Computed values

Q: What does DFT (PBEsol) give for cubic perovskite SrTiO₃ (+4.5% [001]/[110] shear strain)?
A: The electron effective mass is 0.53 m0.
In the lab, SrTiO3 (Pm-3m) shows an electron mass of 1.5 mₑ (a cyclotron mass, at a low temperature, by quantum oscillations, on electron-doped single crystals).

Q: What does DFT (r2SCAN) give for ilmenite LiNbO₃ (remark: doubtful)?
A: The electron effective mass is 2.56 m0.

Q: What does WC give for monoclinic Cs₂HgSe₂ (C2/m, monoclinic) (+2.4% equibiaxial strain in (001), other strain components zero)?
A: The electron effective mass is 0.37 m0.

Task: estimate the vdW-DF-C09 result for cubic YGaO₃ (Pm3̄m, cubic) (at the lattice parameters of LaGaO₃).
Answer: electron effective mass 0.50 m0

Q: What does WC give for tetragonal Pb₂Lu₂O₅ (P4/mmm, tetragonal)?
A: The electron effective mass is 0.25 m0.

Q: What does DFT (LDA) give for tetragonal KNaMnH₆ (P4/nmm, tetragonal)?
A: The electron effective mass is 2.30 m0.

Q: What does mBJ give for tetragonal WO₃ (P4̄2₁m, tetragonal) (remark: doubtful)?
A: The electron effective mass is 0.47 m0.
As measured, WO3 (P21/c) has an electron mass of 0.9 m_e (298 K, approximate value).

Q: What does DFT (r2SCAN) give for In3Ga4P6As (Cm) (-1.5% biaxial strain in the (100) plane)?
A: The electron effective mass is 0.10 m0.

Task: estimate the hybrid DFT (HSE06) result for rhombohedral Rb₄CdAs₂ (R3̄m, rhombohedral) (at the lattice parameters of K₄CdAs₂).
Answer: electron effective mass 0.26 m0

Q: What does TASK give for orthorhombic PbLa₂O₄ (Cmcm, orthorhombic)?
A: The electron effective mass is 0.71 m0.

Q: What does LDA (VWN) give for cubic SrSnO3 (Pm-3m) (+3% biaxial strain in the (111) plane, other dimensions held)?
A: The electron effective mass is 0.15 m0.

Q: What does DFT (LDA) give for monoclinic GeSi₇ (Cm, monoclinic) (+0.8% (010) biaxial strain) (remark: doubtful)?
A: The electron effective mass is 0.27 m0.

Task: estimate the r²SCAN+D3(BJ) result for HfZrSnS3Se3 (Cm).
Answer: electron effective mass 0.58 m0

Task: estimate the GLLB-SC result for Ta3N5 (Cmcm).
Answer: electron effective mass 0.55 m0

Q: What does DFT (r2SCAN) give for orthorhombic Lu₂SSe₂ (Immm, orthorhombic)?
A: The electron effective mass is 0.38 m0.

Task: estimate the EV93 result for orthorhombic Au₂SiSe₃ (Cmc2₁, orthorhombic) (at the lattice parameters of Ag₂SiSe₃).
Answer: electron effective mass 0.50 m0

Q: What does hybrid DFT (HSE06) give for hexagonal CaPdO₃ (P6₃/mmc, hexagonal) (under 4 GPa)?
A: The electron effective mass is 0.84 m0.

Q: What does HISS give for CH7P7O4 (Pc) (+1% biaxial strain in the (100) plane)?
A: The electron effective mass is 2.39 m0.

Task: estimate the DFT (r2SCAN) result for K3BSb2 (C2/c).
Answer: electron effective mass 0.68 m0

Task: estimate the revTPSS result for tetragonal MgCd₂HgS₄ (I4̄2m, tetragonal) (uniaxial ε_[100] = +1.6%, ε_⊥ = 0).
Answer: electron effective mass 0.16 m0

Q: What does rVV10 give for orthorhombic CH₄N₂O (Pnma, orthorhombic)?
A: The electron effective mass is 0.89 m0.

Task: estimate the r²SCAN+D3(BJ) result for triclinic C₄H₂₀Cl₆Ir₂O₆ (P1̄, triclinic) (+1.6% equibiaxial strain in (001), other strain components zero) (remark: doubtful).
Answer: electron effective mass 4.09 m0

Q: What does TASK give for monoclinic Pb₄SSe₃ (C2/m, monoclinic) (remark: doubtful)?
A: The electron effective mass is 0.19 m0.

Q: What does DFT (LDA) give for C7H6N4Te3 (P-1)?
A: The electron effective mass is 0.99 m0.

Task: estimate the r²SCAN+D3(BJ) result for rhombohedral C₅P₄ (R3c, rhombohedral) (remark: doubtful).
Answer: electron effective mass 2.23 m0

Task: estimate the r²SCAN+rVV10 result for Sc2Al2B3N7 (Imm2).
Answer: electron effective mass 0.53 m0

Q: What does DFT (PBEsol) give for zircon-type YbAsO₄ (uniaxial ε_[001] = +3%, ε_⊥ = 0)?
A: The electron effective mass is 0.41 m0.

Q: What does DFT (PBEsol) give for tetragonal BaZrN₂ (I4̄2d, tetragonal) (remark: doubtful)?
A: The electron effective mass is 0.40 m0.

Task: estimate the TASK result for monoclinic Na₂CN₂ (C2/m, monoclinic) (-1% (001) biaxial strain).
Answer: electron effective mass 0.64 m0

Task: estimate the N12-SX result for Se2S (P1) (-1.2% biaxial strain in the (001) plane).
Answer: electron effective mass 0.49 m0

Q: What does hybrid DFT (HSE06) give for tetragonal Fr₂NiH₄ (I4/mmm, tetragonal)?
A: The electron effective mass is 0.53 m0.

Q: What does mTASK give for cubic Ba₂GaVO₆ (Fm3̄m, cubic)?
A: The electron effective mass is 1.90 m0.